Calculated properties

Cd3Tl2Sb3 (C2/m) by HSE06 -> theoretical band gap 0.39 eV
K2PbO3 (Cmc21) by HSE06+D3 -> theoretical band gap 2.91 eV
MgNi2B2 (Cmmm) by r2SCAN -> theoretical band gap 0.00 eV
LaPdHg2 (Cmcm) by PBE -> theoretical band gap 0.00 eV
V3Ni4Sb4 (I-42m) by r2SCAN+rVV10 -> theoretical band gap 0.00 eV
NaP (P212121) by HSE06 -> theoretical band gap 1.55 eV
BiO2 (C2/c) by GW (G₀W₀@HSE06) -> theoretical band gap 2.85 eV; vs measured: band gap = 2.0 eV (powder)
K2NiMnCl6 (P4/m) by r2SCAN+U -> theoretical band gap 2.81 eV
B4CN4 (Amm2) by PBE -> theoretical band gap 2.85 eV
Cu2BeS2 (C222) by HSE06 -> theoretical band gap 1.50 eV
ReP3 (Pnma) by r2SCAN -> theoretical band gap 0.24 eV
TlPbBr3 (Cmcm) by r2SCAN+rVV10 -> theoretical band gap 2.72 eV
Mg2PdPt (P4/mmm) by r2SCAN -> theoretical band gap 0.00 eV
TlIn3Se4 (I422) by HSE06 -> theoretical band gap 0.75 eV
K2ThF6 (P-62m) by r2SCAN0 -> theoretical band gap 10.23 eV
Ba2MnTaO6 (I4/mmm) by PBE -> theoretical band gap 0.71 eV
RbMgP (P4/nmm) by HSE06 -> theoretical band gap 2.39 eV
K2B2S3O13 (P1) by r2SCAN -> theoretical band gap 6.48 eV
MgPtO3 (R-3) by vdW-DF-cx -> theoretical band gap 2.07 eV
Lu2SbO3Br3 (C2/m) by HSE06 -> theoretical band gap 2.81 eV
Ba3In2O6 (I4/mmm) by HSE06 -> theoretical band gap 2.14 eV; vs measured: band gap = 2.8 eV (tetragonal, powder)
YAgS2 (I41md) by HSE06 -> theoretical band gap 1.89 eV
EuCuTeF (P4/nmm) by r2SCAN+rVV10 -> theoretical band gap 0.81 eV
AlPO4-34 by HSE06 -> theoretical band gap 7.49 eV; vs measured: AlPO4 (phase not stated): optical gap = 8.1 eV
AgVF7 (P21/m) by r2SCAN+U -> theoretical band gap 1.09 eV
Zr2MnCo4Sn (R-3m) by r2SCAN -> theoretical band gap 0.00 eV
Ra2AcNbO6 (C2/m) by HSE06 -> theoretical band gap 4.47 eV
Be5(SO4)3Cl4 (P-4) by HSE06 -> theoretical band gap 7.94 eV
CaCO3 (R32) by HSE06 -> theoretical band gap 7.05 eV
GaHfTe (P4/nmm) by PBE -> theoretical band gap 0.00 eV
ThFe2Co3 (Cmmm) by r2SCAN -> theoretical band gap 0.00 eV
Ca2ThS3 (P63/mmc), start: HSE06 by GW (G₀W₀@HSE06) -> theoretical band gap 0.41 eV